MACE-MPA-0 (machine-learned potential) gives In5GaNAs5 [Cm] a B_0 of 56 GPa. r2SCAN predicts that trigonal Ga2InNAs2 [No. 156] has a B_0 of 77 GPa. GFN1-xTB (tight binding) predicts that trigonal AlGa3In2P6 [No. 156] has a B_0 of 71 GPa. PET-OMat-S (machine-learned potential) gives RuCoPdSi6 [I4mm] a B_0 of 144 GPa. r2SCAN predicts that half-Heusler TaFeSb [F-43m] has a B_0 of 190 GPa. AM05 gives tetragonal SnCs2Br4Cl2 [No. 139] a B_0 of 8 GPa. rev-vdW-DF2 gives 1T-SnSSe a B_0 of 33 GPa. SevenNet-0 (machine-learned potential) gives orthorhombic lanthanum aluminate [No. 74] a B_0 of 176 GPa. Experimentally, LaAlO3 (R-3c) has a bulk modulus of 190 GPa. SevenNet-0 (machine-learned potential) predicts that magnesium aluminate spinel has a B_0 of 176 GPa. Experimentally, it has a bulk modulus of 194 GPa (spinel, high-pressure structure study). PET-MAD-S 1.6 (machine-learned potential) gives rhombohedral GePb5C2 [No. 160] a B_0 of 39 GPa. PET-MAD-S 1.6 (machine-learned potential) gives V3Nb2C5 [I4/mmm] a B_0 of 251 GPa. MACE-MPA-0+D3(BJ) (machine-learned potential) predicts that trigonal ordered GeS1.5Se0.5 [No. 156] has a B_0 of 48 GPa. PBE predicts that SnGeO4 [Cmmm] has a B_0 of 173 GPa. PBEsol predicts that CdHgSe2 [P-4m2] has a B_0 of 52 GPa. r2SCAN+rVV10 predicts that cubic Co2Nb [No. 227] (remark: doubtful: a missing or small moment may come from starting with too little spin, or none) has a B_0 of 262 GPa. PET-MAD-S 1.6 (machine-learned potential) gives trigonal Al5InAs2Sb4 [No. 156] a B_0 of 54 GPa.